compound & symmetry & case & functional & theoretical minimum direct band gap [eV] & lab value \\
\hline
Hg$_3$CdBr$_8$ & P$\bar{4}$2m & -2% biaxial strain in the (001) plane & PBE0@PBE & 3.375 & - \\
Bi$_2$Mg$_2$Sr & P$\bar{3}$m1 & +2.4% uniaxial strain along [11-20], other dimensions held & DFT (PBEsol) & 0.439 & - \\
MoWSe$_4$ & Pmmn & -1% uniaxial strain along [010] & HSE06+D3(BJ)-ATM & 1.584 & unstrained MoWSe4 (alloy, P63/mmc): smallest direct gap 1.6 eV (80 K, reflectance) \\
Cs2CdPbBr6 & P4/mmm & +1.5% biaxial strain in the (100) plane & DFT (PBEsol) & 1.844 & - \\
Zn$_2$Mg$_2$SeTe$_3$ & Pmm2 & +3.6% shear strain between [001] and [010] & DFT (PBE) & 1.267 & - \\
vacancy-ordered double perovskite rubidium hexachlorotellurate(IV) & - & - & PBE0@PBE & 4.343 & - \\
Mg$_3$CTe & Pm$\bar{3}$m & -2.4% biaxial strain in the (001) plane & HSE06@PBE & 1.162 & - \\
HfSiC$_2$ & P3m1 & on the lattice of TiSiC2 & DFT (PBEsol) & 1.234 & - \\
MgLiAs & F$\bar{4}$3m & +0.75% uniaxial strain along [001] & PBE+D2 & 1.777 & - \\
scandium orthoaluminate perovskite & Pnma & - & SCAN & 5.286 & - \\
Mg$_3$SeTe$_2$ & P3m1 & - & GLLB-SC & 3.776 & - \\
GeSi$_5$ & I$\bar{4}$m2 & - & GW (G0W0 from PBE) & 1.102 & - \\
MoWS$_2$Se$_2$ & P3m1 & +2% biaxial strain in the (0001) plane & HSE06@PBE & 1.434 & MoWS2Se2 (alloy, P63/mmc): optical gap 1.74 eV (nanostructure, UV-Vis absorbance) \\
ZrBi$_2$PbO$_6$ & Pmm2 & - & HSE06 hybrid DFT & 2.252 & - \\
Hg$_2$STe & P$\bar{4}$m2 & +0.5% uniaxial strain along [001] & PBEsol0 & 0.573 & - \\
AlGa$_3$O$_6$ & Cm & +1.5% biaxial strain in the (001) plane & mBJ & 4.686 & Al0.5Ga1.5O3 (alloy, monoclinic beta, C2/m): band gap 5.15 eV (film, XPS energy loss onset) \\
Bi3SbSe6 & - & sheet & DFT (PBE) & 1.093 & - \\
GaTlZnO$_4$ & R3m & at 1.5 GPa & DFT (PBEsol) & 0.418 & - \\
B$_2$NP & Cmm2 & at 6 GPa & GFN1-xTB (tight binding) & 1.011 & - \\
ZnSiS$_3$ & Cc & +1.5% uniaxial strain along [001] & PBE0@PBE & 4.394 & - \\
Ge$_2$N$_2$O & Cmc2$_1$ & - & GW (G0W0 from PBE) & 4.606 & - \\
Zn$_2$STe & P3m1 & - & DFT (PBEsol) & 0.228 & - \\
Mg$_2$GeSiO$_6$ & Cc & +4.5% shear strain between [100] and [010] & HSEsol & 5.525 & - \\
CaH2GeO4 & I-42d & at 9 GPa & DFT-LDA & 4.479 & - \\
Cs2PbSnBr6 & P4/mmm & +3.6% uniaxial strain along [100], other dimensions held & PBE0 & 2.469 & - \\
Al$_2$GaSb$_3$ & Imm2 & - & mBJ & 1.628 & - \\
antifluorite disodium sulfide & - & - & GW (G0W0 from LDA) & 4.270 & - \\
cadmium(II) chloride (CdCl$_2$) & R$\bar{3}$m & - & rev-vdW-DF2 & 3.215 & band gap 6.4 eV (single crystal, near-normal-incidence reflectance) \\
hexagonal germanium oxide & - & - & GW (G0W0 from PBE) & 5.909 & band gap 6.6 eV (hexagonal, quartz type) \\
titanium orthosilicate (TiSiO$_4$) & P2 & - & r2SCAN meta-GGA & 4.492 & - \\
Re$_2$Mo$_2$WS$_{10}$ & - & two-dimensional crystal, +3.6% biaxial strain in its plane & DFT (PBE) & 0.466 & - \\
Ga$_2$InYN$_4$ & P2/m & on the lattice of YInAl2N4 & HSE06@PBE & 1.771 & - \\